Computed values

tetragonal niobium monoarsenide (#109) / r2SCAN meta-GGA / calculated band-gap energy 0.0 eV; vs measured: band gap = 0 eV (metallic, no gap)
hexagonal NaTaO2 (sodium tantalum oxide) (#194) / HSE06 hybrid DFT / calculated band-gap energy 2.4 eV
rhombohedral PbCd2Br6 (lead cadmium bromide) (#166) / DD-RSH-CAM with spin-orbit coupling / calculated band-gap energy 4.1 eV
trigonal Sc5Ga7O18 (scandium gallium oxide) (#157) / r2SCAN meta-GGA / calculated band-gap energy 3.7 eV
orthorhombic BaYInTe4 (barium yttrium indium telluride) (#62) / HSE06 hybrid DFT / calculated band-gap energy 1.2 eV
cubic CrGa4 intermetallic (#229) / r2SCAN+rVV10 / calculated band-gap energy 0.0 eV
triclinic H2 K4 Mo3 O12 (#1) / DD-r2SCANH with spin-orbit coupling / calculated band-gap energy 7.7 eV
hexagonal As4 Br1 Na1 O6 (#191) / HSE06 hybrid DFT / calculated band-gap energy 4.2 eV
rhombohedral thallium(I) hexafluoroantimonate (#148) / DD-RSH-CAM with spin-orbit coupling / calculated band-gap energy 7.5 eV
trigonal Cd1 O6 Pb1 Te1 (#163) / HSE06 hybrid DFT / calculated band-gap energy 0.7 eV
trigonal C2 P2 Ti3 (#164) / r2SCAN meta-GGA / calculated band-gap energy 0.0 eV
monoclinic Mg4PtO6 (magnesium platinum oxide) (#12) / r2SCAN meta-GGA / calculated band-gap energy 2.6 eV